Calculated properties

rhombohedral CoCO3 (R-3c) (spin polarisation off) was studied in TPSS, where its calculated band gap equals 0.0 eV.
cubic Sr2MgMoO6 (Fm-3m) was studied in GGA-PBEsol, where its calculated band gap equals 2.0 eV. When Sr2MgMoO6 (I4/m) is measured, the band gap is 2.7 eV (powder, diffuse reflectance).
orthorhombic Sn4SSe3 (Imma) (using the Pb4SSe3 cell parameters) was studied in r2SCAN+rVV10, where its calculated band gap equals 0.0 eV. When unstrained Sn4SSe3 (alloy, Pnma) is measured, the band gap is 0.99 eV (77 K).
tetragonal PbTiO3 (P4mm) was studied in GW (G0W0@PBEsol), where its calculated band gap equals 3.5 eV.
Within HSE06, 1T-ZrS2 (P-3m1) (on the lattice of ZrSe2) is found to have a calculated band gap of 1.9 eV. When unstrained ZrS2 (P-3m1) is measured, the band gap is 1.7 eV.
wurtzite AlN was studied in HSE03, where its calculated band gap equals 5.2 eV. When AlN (P63mc) is measured, the band gap is 6.2 eV (2H, 300 K).
rock-salt NaBr (Fm-3m) ((001) biaxial strain, ε = +2.4%) was studied in HSE06@PBE, where its calculated band gap equals 5.1 eV. As measured, unstrained NaBr (Fm-3m) has a band gap of 7.4 eV.
Within HSE06@PBE, rhombohedral CsLiNb2O6 (R3) is found to have a calculated band gap of 5.9 eV.
A sheet of CaH2O2 (-3% biaxial strain in its plane) was studied in HSE06@PBE, where its calculated band gap equals 5.4 eV.
Within LDA, HP3-SiS2 ((001) biaxial strain, ε = +0.75%) is found to have a calculated band gap of 2.7 eV.
Within GW (G0W0@PBE), tetragonal HfSnO4 (P-4m2) is found to have a calculated band gap of 3.2 eV.
Within HSE06@PBE, K4Ag2AsBi (Amm2) (-1.5% biaxial strain in the (001) plane) is found to have a calculated band gap of 1.6 eV.
PdNiSi2 (Pmn21) (+1% biaxial strain in the (010) plane) was studied in LDA, where its calculated band gap equals 0.0 eV.
Within LDA, Rb2KScF6 (I4/m) is found to have a calculated band gap of 6.8 eV.
orthorhombic SnHgSTe (Pmm2) (using the PbHgSTe cell parameters) was studied in HSE06, where its calculated band gap equals 0.0 eV.
Pt3Cd3Ge2 (Pmm2) (on the lattice of Pt3Cd3In2) was studied in SCAN, where its calculated band gap equals 0.0 eV.
monoclinic TaWCSi (C2/m) ((001) biaxial strain, ε = +2.4%) was studied in SCAN, where its calculated band gap equals 0.0 eV.
rhombohedral Hf3Mo3Sn2 (R32) ((11-20) biaxial strain, ε = +1.2%) was studied in r²SCAN, where its calculated band gap equals 0.0 eV.
2H-WSe2 ((0001) biaxial strain, ε = +1%) was studied in GFN1-xTB (tight binding), where its calculated band gap equals 1.4 eV. As measured, unstrained WSe2 (P63/mmc) has a band gap of 1.16 eV (single crystal, indirect, photocurrent spectroscopy).
monoclinic TiSnTe4 (P2/m) (uniaxially strained by +1% along [010]) was studied in PBE+D3(BJ), where its calculated band gap equals 0.0 eV.
trigonal InGa3Se4 (P3m1) was studied in PBE0, where its calculated band gap equals 2.1 eV.
Within TPSS, orthorhombic W3MoSe8 (Imm2) (-2.25% (010) biaxial strain, out-of-plane dimension fixed) is found to have a calculated band gap of 0.8 eV.
Within optB88-vdW, Ga6Al2TeSe7 (P3m1) is found to have a calculated band gap of 0.6 eV.
monoclinic InScO3 (C2/m) (using the InGaO3 cell parameters) was studied in HSE06, where its calculated band gap equals 5.1 eV.
monoclinic Ge4SSe2Te (Pm) (uniaxially strained by -2% along [010]) was studied in PBE0@PBE, where its calculated band gap equals 1.6 eV.
Within HSE06, a sheet of Cd2SSe is found to have a calculated band gap of 1.3 eV.
Within HSE06, SnGeSi2O8 (Imm2) is found to have a calculated band gap of 4.6 eV.
trigonal AuPdSn2 (P-3m1) (using the AuInSn2 cell parameters) was studied in LAK, where its calculated band gap equals 0.0 eV.
Within optB86b-vdW, monoclinic ScAl3O6 (Cm) is found to have a calculated band gap of 4.3 eV.
Within HSE06@PBE, beta-NbNO is found to have a calculated band gap of 3.0 eV. In the lab, NbNO (P21/c) shows an optical gap of 2.1 eV (at an unstated temperature, on a film).
Within GGA-PBE, cubic SrCaTi2O6 (Fm-3m) is found to have a calculated band gap of 1.9 eV.
cubic Na6CdBr8 (Fm-3m) (using the Na6CdCl8 cell parameters) was studied in PBE+D3, where its calculated band gap equals 3.3 eV.